Calculated properties

According to PBEsol, Pt3CoSi4 (P2_1/m, monoclinic) has a lattice constant a of 5.389 Å, a lattice constant b of 3.518 Å, a lattice constant c of 11.80 Å, a density of 11.23 g/cm³, a mean distance to the nearest neighbour of 2.357 Å and a β of the conventional cell of 90.21 °.
According to PBEsol, Ta2MoN3 (P-6, hexagonal) has a formation energy of -1.00 eV per atom.
According to PBEsol, iron (Im-3m, cubic) (spin-paired calculation) (remark: doubtful: it includes the strain energy of another functional's geometry) has an energy relative to the ferromagnetic start of 451.0 meV per Fe atom.
When CdS (hexagonal, P63mc) at ambient pressure is measured, the static permittivity is 8.9 (single crystal). At the PBE level, cadmium sulphide (P6_3mc, hexagonal) (at 1.5 gigapascals) (remark: doubtful) shows a static dielectric constant of 9.8.
According to r²SCAN, rock-salt InSb (Fm-3m) (+1.5% biaxial strain in the (001) plane, other dimensions held) has a lowest optical phonon at the zone centre (negative if imaginary) of 83.66 cm⁻¹.
At the PBE+D3(BJ) level, TiNbS3Se (P3m1, trigonal) shows a formation energy of -1.19 eV per atom.
When Au (Fm-3m) is measured, the shear modulus is 28 GPa (fcc, 293 K), the Young's modulus is 81 GPa (hard), the C44 is 42.4 GPa (single crystal, 300 K) and the transverse speed of sound is 1.2 km/s (approximate). According to PBE, face-centered cubic gold has a density of states within about 0.2 eV of the Fermi level of 0.292 states/eV per atom, a mean Fermi velocity of 13.27 10⁵ m/s, a shear modulus (Hill average) of 18.49 GPa, a Young's modulus (Hill average) of 53.13 GPa, an elastic constant C44 of 26.42 GPa and a transverse speed of sound in a polycrystal of 1.007 km/s.
At the LDA level, HfSn2O6 (I4/mmm, tetragonal) shows a calculated band gap of 0.58 eV.
At the MACE-MPA-0+D3(BJ) (machine-learned potential) level, RbKCu2O4 (Amm2, orthorhombic) (-1.6% (001) biaxial strain) (remark: doubtful: it relaxed to a cell whose proportions differ from the given one's by over 8%) shows an energy relative to the unstrained cell of 2.737 meV/atom and a mean in-plane stress, positive in tension of -1.544 GPa.
According to PBE, Fe3Zn6Al4 (P6_3/mmc, hexagonal) has a lattice constant a of 7.305 Å and a lattice constant c of 8.077 Å.
At the PBEsol level, Sn3SeTe2 (P-3m1, trigonal) (-1.5% (0001) biaxial strain) shows a strain normal to the (0001) plane of 1.573 %.
According to PBE, Zr9CoNi6In14 (Fm-3m) has a formation energy of -0.30 eV per atom.